PET-MAD-S 1.6 (machine-learned potential) predicts that ordered Ga0.25Al0.75As (P-43m) has a mean lattice thermal conductivity at 300 K of 44.07 W/(m K) and a mean lattice thermal conductivity at 300 K with a single isotope of each element of 44.73 W/(m K). DFT (PBEsol) gives rock salt NbC (+0.8% biaxial strain in the (111) plane) (remark: without LO-TO splitting) a top optical phonon of 531 cm-1. In experiments on unstrained NbC (Fm-3m), the zone-centre TO phonon is 17 THz (zone-centre optical mode, TO and LO not distinguished). SevenNet-0 (machine-learned potential) predicts that NbAlC (P4/nmm) (remark: doubtful: the cell is unstable against strain in DFT) has a bulk modulus of 158 GPa. DFT (r2SCAN) gives B2 ScRu (Pm-3m) (+0.5% biaxial strain in the (001) plane) a volume of 16.4 Å³/atom. Experimentally, unstrained ScRu (Pm-3m) has a volume of 16.43 Å³/atom (diffraction). DFT (PBEsol) predicts that cubic Ag2O (at 3 GPa) (remark: without LO-TO splitting) has a top optical phonon of 597 cm-1. Measurements on Ag2O (Pn-3m) at ambient pressure find a highest zone-centre phonon of 540 cm⁻¹ (powder, 300 K, far-infrared absorption). DFT (PBEsol) gives NbWSi4 (P4/mmm) (on the lattice of VWSi4) a density of states within about 0.2 eV of the Fermi level of 0.221 states/eV per atom, a Drude plasma energy (mean over directions) of 3.917 eV, a Drude plasma energy (in the basal plane) of 4.427 eV, a resistivity times mean free path, ρλ (mean over directions) of 20.78 10⁻¹⁶ Ω m², a resistivity times mean free path, ρλ (in the basal plane) of 16.48 10⁻¹⁶ Ω m² and a resistivity times mean free path, ρλ (along c) of 43.46 10⁻¹⁶ Ω m². DFT (PBEsol) predicts that cubic SrF2 (Fm-3m) (-0.75% biaxial strain in the (110) plane) has an energy relative to the unstrained cell of 0.953 meV/atom and a mean in-plane stress, positive in tension of -0.973 GPa. DFT (r2SCAN) gives δ′-NbN (P63/mmc) (at 4 GPa) a density of states within about 0.2 eV of the Fermi level of 0.171 states/eV per atom, a mean Fermi velocity of 4.662 10⁵ m/s, a Drude plasma energy (mean over directions) of 3.143 eV, a Drude plasma energy (in the basal plane) of 2.947 eV, a Drude plasma energy (along c) of 3.502 eV and a resistivity times mean free path, ρλ (mean over directions) of 24.78 10⁻¹⁶ Ω m². As measured, NbN (Fm-3m) has a plasma energy of 10.6 eV (film, ellipsometry) and a plasma energy of 7.17 eV (film, 295 K, Drude-Lorentz fit to published optical spectra). DFT (r2SCAN) gives Cu3Au-type Au3Pd (remark: doubtful) a density of states within about 0.2 eV of the Fermi level of 0.334 states/eV per atom. DFT (LDA) predicts that AlCu (R-3m) has a theoretical band gap of 0.00 eV. As measured, AlCu (C2/m) has a band gap of 0 eV (metallic, no gap). DFT (LDA) predicts that ordered AlP0.5Sb0.5 (R3m) has an energy of formation of -0.34 eV/atom. PET-OMat-S+D3(BJ) (machine-learned potential) gives ScAlN2 (R3m) a volume of 12.4 Å³/atom.